Task: estimate the r²SCAN result for Tc3Si2Te6 in P-31c.
Answer: volume 23.8 Å³/atom

Task: estimate the GGA-PBEsol result for CdAsP in #5.
Answer: volume 20.6 Å³/atom

Task: estimate the MACE-MPA-0 (machine-learned potential) result for CoTiSr$_{4}$O$_{8}$ in #65 (at 12 GPa).
Answer: volume 12.4 Å³/atom

When UNa2Br6 (P-3m1) is measured, the volume is 33.07 Å³/atom (diffraction).
Q: What does PET-OMat-S (machine-learned potential) give for UNa$_{2}$Br$_{6}$ in #225?
A: The volume is 36.4 Å³/atom.